formula	space group	system	method	remark	top optical phonon [cm⁻¹]	experiment
Au2 Lu1 O6 Sc1	P2/m	-	DFT (r2SCAN)	without LO-TO splitting	771	-
Ga3AlN3As	Pm	+2.4% biaxial strain in the (001) plane	DFT (PBEsol)	without LO-TO splitting	585	-
InGaS2Se	Cmc21	-	r2SCAN+D3(BJ)	without LO-TO splitting	387	-
ScGe	Cmcm	+0.8% biaxial strain in the (001) plane	DFT (PBEsol)	without LO-TO splitting	265	-
InGaAsSb	Pmm2	-	DFT (PBEsol)	without LO-TO splitting	231	-
TiSiC2	P3m1	-	DFT (PBEsol)	without LO-TO splitting	722	-
PbSiAs2	I-42d	-	PET-OMAD-S (machine-learned potential)	without LO-TO splitting	392	-
Ni1 Se4 Te1	P1̄	on the lattice of PtTeSe4	rVV10	without LO-TO splitting	227	-
Mg1 S2 Se4 Zn5	Cm	-1.5% uniaxial strain along [001]	DFT (PBEsol)	without LO-TO splitting	352	-
Al1 In1 P1 Sb1	R3m	-3.6% biaxial strain in the (0001) plane	DFT (PBEsol)	without LO-TO splitting	381	-
MgSiO₃ post-perovskite	-	-1% uniaxial strain along [010]	DFT (r2SCAN)	without LO-TO splitting	831	unstrained MgSiO3 (R-3): highest zone-centre phonon 802 cm⁻¹ (powder, 293 K, Raman spectroscopy)
Co4 Hf6 Mo1 W1	I4/mmm	-	DFT (PBEsol)	without LO-TO splitting	204	-
H1 Na1 Se1	R3̄m	-	DFT (PBEsol)	without LO-TO splitting	2227	-
Hg5 Se4 Te1	R3m	+1.2% uniaxial strain along [0001]	SevenNet-0 (machine-learned potential)	without LO-TO splitting	156	-
Hf3 Se2	I4/mmm	-	vdW-DF2	without LO-TO splitting	174	-
Ag2 Ca1 Ge1 S4	I222	+1.5% uniaxial strain along [100]	DFT (PBEsol)	without LO-TO splitting	383	-
Zn5S4Te	R3m	at 1.5 GPa	DFT (PBEsol)	without LO-TO splitting	346	-
Ag1 Al1 S1 Se1	P3m1	-	DFT (r2SCAN)	without LO-TO splitting	445	-
In5 P4 Sb1	Imm2	-2.4% biaxial strain in the (100) plane	DFT (r2SCAN)	without LO-TO splitting	346	-
Mo1 Pt1 Ru1 W1	Ama2	-	DFT (PBEsol)	without LO-TO splitting	256	-
Tl1 Zr2	I4/mmm	-	HISS	without LO-TO splitting	225	-
S1 Se1 Si1	I2₁2₁2₁	-	DFT (PBEsol)	without LO-TO splitting	526	-
B6 Hf1 Zr2	P6/mmm	-	DFT (PBEsol)	without LO-TO splitting	803	-
Al2 In3 P2 Sb3	R3m	-	DFT (r2SCAN)	without LO-TO splitting	416	-